Computed values

With DFT (LDA), we obtain for Ni3P (trinickel phosphide) (P6322, #182) a calculated band gap of 0.00 eV. Experiment gives Ni3P (I-4) a band gap of 0 eV (a metal, no gap).
Calculations on RhCu4Al5 (C2/m, #12) (+3% biaxial strain in the (010) plane) with HISS yield a density of states within about 0.2 eV of the Fermi level of 0.223 states/eV per atom, an energy relative to the unstrained cell of 19.13 meV/atom and a mean in-plane stress, positive in tension of 6.578 GPa.
With DFT (r2SCAN), we obtain for Ti2BAs (Cmcm, #63) (on the lattice of Zr2BAs) a calculated band gap of 0.00 eV.
With hybrid DFT (HSE06), we obtain for ZnPb4Te2Se3 (Cm, #8) a mean distance from the Zn site to its 6 nearest neighbours of 3.022 Å.
Calculations on SrCrSi4O10 (P4/ncc) with DFT (PBEsol) yield an elastic constant C44 of 22.65 GPa, a largest spin moment on one atom of 3.087 μB, a Poisson's ratio (Hill average) of 0.330, a longitudinal speed of sound in a polycrystal of 6.801 km/s, a transverse speed of sound in a polycrystal of 3.424 km/s and an elastic Debye temperature of 479.6 K.
Calculations on Mo5Ni4 (I4/mmm) with DFT (PBEsol) yield a volume of 13.1 Å³/atom.
With DFT (PBEsol), we obtain for Ba2HfSe4 (P21/m) (+3.38% shear strain between [100] and [010]) an electron effective mass of 0.63 m_e.
Calculations on V4MnRu (P4/mmm, #123) with MACE-MPA-0 (machine-learned potential) yield a shear modulus (Hill average) of 107.6 GPa, a Young's modulus (Hill average) of 282.6 GPa, an elastic constant C11 of 416.0 GPa, an elastic constant C12 of 160.2 GPa, an elastic constant C13 of 175.9 GPa and an elastic constant C33 of 413.0 GPa.
With DFT (r2SCAN), we obtain for Fe9Co2Pd (P4/mmm) a density of states within about 0.4 eV of the Fermi level of 0.499 states/eV per atom, a spin polarisation near the Fermi level of -48.74 %, a shear modulus (Hill average) of 91.45 GPa, a Young's modulus (Hill average) of 235.7 GPa, an elastic constant C11 of 311.5 GPa and an elastic constant C12 of 97.23 GPa.
With MACE-MPA-0 (machine-learned potential), we obtain for PdPt2NiGe2 (P3m1, #156) (+1.5% uniaxial strain along [1-100]) a volume of 15.3 Å³/atom.
Calculations on TaIr2Al5 (I4/mmm) with DFT (PBEsol) yield a volume of 14.8 Å³/atom.
With DFT (r2SCAN), we obtain for Ca2SnMg2Se5 (I4mm, #107) a calculated band gap of 0.53 eV.
With hybrid DFT (HSE06), we obtain for GdTiO3 (P63/mmc, #194) a magnetic moment of 1.40 μB/atom. When GdTiO3 (phase not stated) is measured, the saturation moment per atom is 1.2 μB (4.2 K, saturation at 6.0 T, magnetization).
Calculations on Ba2Ca2AsBiS (I4mm, #107) with SOGGA yield a hole mass (harmonic mean over directions) of 0.179 m_e.
Calculations on NiReS4 (Cmmm, #65) with PBEsol+DMFT yield a largest lasting moment of a d shell in the paramagnet of 0.134 μB, a largest instantaneous moment of a d shell of 1.117 μB and a mass enhancement of the quasiparticles of 1.088.
With MS0, we obtain for Pb4SbAsBr2 (I-4m2) (+3% biaxial strain in the (001) plane) a volume of 33.9 Å³/atom.
With DFT (PBEsol), we obtain for PdPtTi2 (Pm, #6) a density of 10.93 g/cm³, a mean distance to the nearest neighbour of 2.687 Å, a lattice constant a of 2.750 Å, a lattice constant b of 4.545 Å, a lattice constant c of 4.838 Å and a β of the conventional cell of 93.06 °.
Calculations on KIrS2 (P-3m1, #164) with RPA@r2SCAN yield a formation energy of -0.89 eV/atom.
Calculations on CaZn2O3 (Immm, #71) with HSEsol (remark: without LO-TO splitting) yield a highest zone-center phonon of 659 cm-1.
With DFT (PBEsol), we obtain for ordered YTa0.5Nb0.5Pb (P-4m2, #115) (remark: without LO-TO splitting) a highest zone-center phonon of 196 cm-1.
Calculations on BaMg2Si2O7 (C2/c, #15) (+3% biaxial strain in the (001) plane) with DFT (r2SCAN) yield a volume of 13.7 Å³/atom. When unstrained BaMg2Si2O7 (C2/c) is measured, the volume is 13.19 Å³/atom (diffraction).
With PET-OMAD-S (machine-learned potential), we obtain for HfTiGe (P4/nmm, #129) (+2% biaxial strain in the (110) plane) an energy relative to the unstrained cell of 11.85 meV/atom and a mean in-plane stress, positive in tension of 5.316 GPa.
Calculations on MnAl2TiO6 (R3, #146) (+1% biaxial strain in the (0001) plane, other dimensions held) with SevenNet-l3i5 (machine-learned potential) (remark: not the ground state) yield an energy relative to the unstrained cell of 3.046 meV/atom and a mean in-plane stress, positive in tension of 4.858 GPa.
With DFT (r2SCAN), we obtain for Au2SnSb (P4/mmm, #123) a volume of 23.2 Å³/atom.
Calculations on wurtzite ZnTe (P63mc) (-1.6% biaxial strain in the (10-10) plane) with DFT (LDA) yield a hole mass (harmonic mean over directions) of 0.203 m_e. Measurements on unstrained ZnTe (zinc blende, F-43m) find a hole mass of 0.6 m_e (single value).
With DFT (LDA), we obtain for Zr3Se2Te4 (P-3m1, #164) (-2.25% biaxial strain in the (0001) plane, other dimensions held) a density of states within about 0.2 eV of the Fermi level of 0.316 states/eV per atom, an energy relative to the unstrained cell of 9.827 meV/atom and a mean in-plane stress, positive in tension of -2.798 GPa.
Calculations on GeSb2Te4 (GST-124) (R3m, #160) (+2.4% uniaxial strain along [11-20]) with rev-vdW-DF2 yield an energy relative to the unstrained cell of 2.875 meV/atom and a uniaxial stress, positive in tension of 1.213 GPa.
With DFT (PBEsol), we obtain for In2O3 (diindium trioxide) (Cmc21, #36) (+3% biaxial strain in the (001) plane, other dimensions held) an energy relative to the unstrained cell of 13.47 meV/atom and a mean in-plane stress, positive in tension of 3.642 GPa.
With GFN1-xTB (tight binding), we obtain for TiCo2NiSi5 (P3m1, #156) an elastic constant C44 of 27.75 GPa, a Poisson's ratio (Hill average) of 0.323, a longitudinal speed of sound in a polycrystal of 5.731 km/s, a transverse speed of sound in a polycrystal of 2.933 km/s and an elastic Debye temperature of 405.7 K.
With DFT (r2SCAN), we obtain for Sc3AlTe6 (R-3, #148) a lattice constant a of 7.147 Å, a lattice constant c of 19.82 Å, a density of 5.269 g/cm³ and a mean distance to the nearest neighbour of 2.847 Å.
With WC, we obtain for BaCdIn (C2/m, #12) (remark: doubtful: it includes the strain energy of another functional's geometry) a formation energy of -0.46 eV/atom.
With DFT (PBEsol), we obtain for Ti3NbRu3Co (P4mm, #99) a bulk modulus of 222 GPa.